r²SCAN+rVV10, against HSE06's band edges predicts that a barium atom occupying an erbium lattice site in RbErZnSe3 in Cmcm (remark: 4f levels left out) has an EA − EV of 0.73 eV and a depth of the deepest CTL from the closest band edge of 0.73 eV.
r²SCAN+rVV10 gives TiTaSe in P4/nmm a K0 of 73 GPa.
DD-r²SCANH with spin-orbit coupling gives AgCuS in Cmcm a theoretical electronic band gap of 0.95 eV. As measured, AgCuS (room-temperature orthorhombic (beta), Cmc21) has a band gap of 1.25 eV (powder, 300 K, diffuse reflectance).
RPBE predicts that SrPd4Au8 in I4/mmm (remark: −1.84 eV on another face) has a RPBE adsorption energy difference ΔE_O − ΔE_OOH of -2.08 eV.